| formula | symmetry | system | theory | remark | volume [Å³ per atom] | measured |
|---|---|---|---|---|---|---|
| W6SiAs | Pm-3 | - | r2SCAN-L | - | 15.3 | - |
| Ag1 Au4 In1 | C2/m | - | r²SCAN | - | 18.1 | - |
| Mo1 S6 V2 | R-3 | - | vdW-DF-cx | - | 16.8 | - |
| Cu2 Ga2 S3 Se1 | C2 | - | r2SCAN+D3(BJ)-ATM | - | 19.1 | - |
| tetragonal scheelite BiVO4 | I41/a | -1% biaxial strain in the (001) plane | r²SCAN | - | 12.6 | unstrained BiVO4 (Pbcn): volume 13.51 Å³/atom (diffraction) |
| Au2InSn3 | P-4m2 | - | HSE | - | 24.9 | - |
| Ge3 Si11 | R3m | under uniaxial strain of +2.4% in the [1-100] direction | GGA-PBEsol | - | 20.8 | - |
| RbScO2 | P63/mmc | at 3 GPa | r2SCAN+D3(BJ)-ATM | - | 14.1 | RbScO2 (P63/mmc) at ambient pressure: volume 14.63 Å³/atom (diffraction) |
| HfZrSnS6 | Cm | - | vdW-DF3-opt1 | - | 22.5 | - |
| Cu2 Ga3 La1 | P6/mmm | -1.6% (10-10) biaxial strain | AM05 | - | 16.5 | - |
| CsK3Zn2Se4 | Cm | - | DFT-LDA | - | 29.0 | - |
| Cd1 S2 Se1 Zn2 | C222 | - | Stillinger-Weber (force field) | doubtful: it relaxed to a cell whose proportions differ from the given one's by over 8% | 21.3 | - |